First-principles data

In the lab, Cr3S4 (C2/m) at ambient pressure shows a volume of 15.71 Å³/atom (diffraction).
Task: estimate the mBEEF result for rhombohedral Cr3S4 (No. 148) (at p = 4 GPa).
Answer: volume 15 Å³/atom

Task: estimate the MACE-MPA-0 (machine-learned potential) result for monoclinic Ni8CoFe3 (No. 12).
Answer: shear modulus (Hill average) 101.1 GPa, Young's modulus (Hill average) 260.7 GPa, Poisson's ratio (Hill average) 0.289, longitudinal speed of sound in a polycrystal 6.290 km/s, transverse speed of sound in a polycrystal 3.426 km/s and elastic Debye temperature 508.9 K